compound & space group & system & functional & remark & result & experimental value \\
\hline
monoclinic Ga$_3$PAs$_2$ & No. 6 & - & r2SCAN & - & computed largest eigenvalue gap in the neighborhood of the Fermi level 1.331 eV; computed HOMO-LUMO energy gap ΔE$_{HL}$ 1.331 eV & - \\
trigonal Mg$_5$CaAs$_4$ & No. 164 & point defect $\mathrm{In_{Mg}}$ (site 1 of 3), 1 in 35 & BEEF-vdW & doubtful: the moment doesn't fit the electron count, so bands are partly filled on this k-mesh & computed largest eigenvalue gap in the neighborhood of the Fermi level 0.719 eV; computed HOMO-LUMO energy gap ΔE$_{HL}$ 0.000 eV & - \\
β-MgMoO4 & C2/m & Ga substituting for Mg (site 2 of 2), 12.5% Ga & HSE06 & - & computed largest eigenvalue gap in the neighborhood of the Fermi level 3.418 eV; computed HOMO-LUMO energy gap ΔE$_{HL}$ 1.400 eV; total spin moment per cell 1 μB & MgMoO4 (C2/m): optical gap 4.97 eV (the energy at which the edge's Urbach tails converge, from 100 to 500 K, by optical absorption, on a single crystal) \\
monoclinic Sn$_2$OF$_5$ & No. 12 & point defect $\mathrm{Br_{O}}$, 1 in 4 & HSE06 & - & computed largest eigenvalue gap in the neighborhood of the Fermi level 2.589 eV; computed HOMO-LUMO energy gap ΔE$_{HL}$ 0.000 eV & - \\
Cu2CdSnTe4 & I-42m & - & HSE06 & doubtful & computed largest eigenvalue gap in the neighborhood of the Fermi level 0.749 eV & - \\
InGa2As3 & P-4m2 & - & r2SCAN+D4 & - & computed largest eigenvalue gap in the neighborhood of the Fermi level 0.553 eV; computed HOMO-LUMO energy gap ΔE$_{HL}$ 0.553 eV & - \\
triclinic AlInCu$_2$S$_3$Se & No. 1 & point defect $\mathrm{Mn_{Cu}}$ (site 1 of 2), 1 in 8 & HSE06 & doubtful: the moment doesn't fit the electron count, so bands are partly filled on this k-mesh & computed largest eigenvalue gap in the neighborhood of the Fermi level 1.427 eV; computed HOMO-LUMO energy gap ΔE$_{HL}$ 0.000 eV; total spin moment per cell 4.25 μB; largest on-site spin moment 4.389 μB & - \\
orthorhombic VTaO$_5$ & No. 62 & point defect $\mathrm{In_{V}}$, 1 in 4 & LAK & - & computed largest eigenvalue gap in the neighborhood of the Fermi level 1.915 eV; computed HOMO-LUMO energy gap ΔE$_{HL}$ 0.092 eV & - \\
epsilon-indium(III) sulfide & - & point defect $\mathrm{Na_{In}}$, 1 in 12 & HSE06 & - & computed largest eigenvalue gap in the neighborhood of the Fermi level 0.678 eV; computed HOMO-LUMO energy gap ΔE$_{HL}$ 0.065 eV; total spin moment per cell 2 μB; largest on-site spin moment 0.384 μB & undoped In2S3 (beta, tetragonal, I41/amd): band gap 2.0 eV (single crystal, optical absorption) \\
A-type gadolinia & - & point defect $\mathrm{Zr_{Gd}}$, 1 in 12 & HSE06 & - & computed largest eigenvalue gap in the neighborhood of the Fermi level 5.103 eV; computed HOMO-LUMO energy gap ΔE$_{HL}$ 0.000 eV & undoped Gd2O3 (bixbyite, Ia-3): band gap 5.3 eV \\
rhombohedral LAO & - & point defect $\mathrm{W_{La}}$, 1 in 8 & HSE12s & doubtful & computed largest eigenvalue gap in the neighborhood of the Fermi level 3.504 eV & undoped LaAlO3 (perovskite, R-3c): band gap 5.6 eV \\
monoclinic In$_2$Ag$_2$GeO$_6$ & No. 12 & neutral point defect $\mathrm{V_{O}}$ (4-fold site), 33-atom cell & HSE06 & - & computed largest eigenvalue gap in the neighborhood of the Fermi level 2.037 eV; computed HOMO-LUMO energy gap ΔE$_{HL}$ 2.037 eV & - \\